First-principles data

According to DFT (PBEsol), CuYSe2 (space group Pnma) (remark: doubtful: two programs disagree under PBEsol) has a Poisson's ratio (Hill average) of 0.339, a transverse speed of sound in a polycrystal of 1.978 km/s and an elastic Debye temperature of 234.1 K.
At the LAK level, Ni2B (space group I4/mcm) ((001) biaxial strain, ε = -1%) shows a density of states within about 0.2 eV of the Fermi level of 0.558 states/eV per atom.
According to HISS, Al6Cu2Pt3Ru (space group I4mm) has a density of states within about 0.4 eV of the Fermi level of 0.213 states/eV per atom.
At the r2SCAN meta-GGA level, Cd4BeS5 (space group I-4) (under 2 GPa) shows a static permittivity of 8.8.
According to HSE06 hybrid DFT, Nb3Pt4 (space group I4/mmm) has an energy of formation of -0.75 eV/atom.
According to DFT (PBEsol), Al2Pt2La (space group I4/mmm) has a phonon-limited resistivity at 300 K of 21.6 μΩ cm.
According to HSE06 hybrid DFT, InBaGeH (space group P3m1) has a density of 5.660 g/cm³, a mean distance to the nearest neighbour of 2.316 Å, a lattice constant a of 4.546 Å, a lattice constant c of 5.340 Å and a mean distance from the Ba site to its 3 nearest neighbours of 2.679 Å. Experiment gives it a = 4.535, c = 5.279 Å (powder neutron diffraction).
According to DFT-LDA, HgTe (space group P3221) has a calculated band gap of 0.32 eV. In the lab, HgTe (F-43m) shows a band gap of 0 eV (a semimetal, at an unstated temperature).
At the DFT-LDA level, AlAuZr (space group F-43m) (remark: without LO-TO splitting) shows a top optical phonon of 263 cm-1.
According to MACE-MPA-0 (machine-learned potential), PbNiZr2 (space group P2_1/m) (remark: doubtful: it relaxed to a cell whose proportions differ from the given one's by over 8%) has a shear modulus (Hill average) of 30.05 GPa, a Young's modulus (Hill average) of 82.12 GPa, a Poisson's ratio (Hill average) of 0.366, a longitudinal speed of sound in a polycrystal of 3.975 km/s, a transverse speed of sound in a polycrystal of 1.826 km/s and an elastic Debye temperature of 223.3 K.
At the r2SCAN-L level, NiRuW2 (space group Pmm2) (uniaxial strain ε = +1% along [001]) shows a volume of 14.3 Å³/atom.
According to optB86b-vdW, CaPt6B2 (space group P6/mmm) has a volume of 16.4 Å³/atom.